formula  space group  system  method  remark  result  observed
Ta5MoCN5  P3m1  -  DFT-r2SCAN  -  ρ_calc 13.91 g/cm^3; mean nearest-neighbour (NN) spacing 2.204 Å; cell length a 2.947 Å; cell length c 17.18 Å; mean bond length between the Mo site and its 6 nearest neighbours 2.202 Å  -
KBaSb  F-43m  -  DFT-PBEsol  -  static dielectric constant 9.7  -
Ir5Cd  P4/mmm  -  DFT-HSE06  -  electronic DOS in a window of about ±0.2 eV centered on the Fermi energy 0.656 states/eV per atom; Hill-averaged shear modulus GH 144.2 GPa; Young's modulus (Voigt–Reuss–Hill average) 370.9 GPa; C11 567.7 GPa; C12 143.4 GPa; C13 190.7 GPa  -
LaMnSi  P4/nmm  -  DFT-PBEsol  -  volume 19.7 Å^3/atom  -
LiLuPtSn  F-43m  -  MACE-MPA-0 (machine-learned potential)  -  wavenumber of the lowest-lying optical phonon at the Brillouin zone centre (negative if imaginary) 116.0 1/cm  -
BaSi2  P4_332  -2% biaxial strain parallel to (111)  DFT (LDA)  -  strain energy 8.821 meV per atom; average in-plane normal stress (+ tensile, − compressive) -3.039 GPa  -
Nb2CdCl6  C2/m  -  HSE06+D3(BJ)  -  enthalpy of formation -1.24 eV atom⁻¹  -
ordered In0.25Ga0.75As  P-43m  -  evGW@r2SCAN  -  calculated Eg 1.06 eV  In0.25Ga0.75As (alloy, F-43m): band gap = 1.18 eV (film, strained on GaAs, optical measurement)
Nb5W  Cmmm  -  DFT-HSE06  -  electronic DOS in a window of about ±0.4 eV centered on the Fermi energy 0.958 states/eV per atom  -
layered hexagonal ScN  -  -  DFT-HSE06  -  calculated Eg 1.47 eV  ScN (rock salt, Fm-3m): band gap = 1.2 eV (ARPES)
Mg2CdZnTe4  P-4m2  +1% biaxial strain parallel to (110)  DFT-PBEsol  -  volume 32.4 Å^3/atom  -
SrMn2Bi2  P-3m1  in the unit cell of CaMn2Bi2  DFT-r2SCAN  without LO-TO splitting  highest phonon wavenumber at q = 0 (without LO–TO splitting) 176 1/cm  -
CoPt  R-3m  -  DFT-PBEsol  -  electronic DOS in a window of about ±0.2 eV centered on the Fermi energy 0.995 states/eV per atom; average vF 3.847 10⁵ m/s; near-EF spin polarization -52.24 %; highest spin magnetic moment among all atomic sites 1.874 μ_B  CoPt (P4/mmm): ordered moment = 1.7 μB (powder, for Co, neutron diffraction)
Cs2HfBr5I  I4mm  ε = +2% along [110], all other strain components zero  r2SCANh  -  calculated Eg 3.77 eV  -
ordered VSe0.75S1.25  Cm  -  HISS  -  magnetic moment per atom 0.37 μB per atom  -
MgSc2Ta  Cmmm  -  DFT-HSE06  -  calculated Eg 0.00 eV  -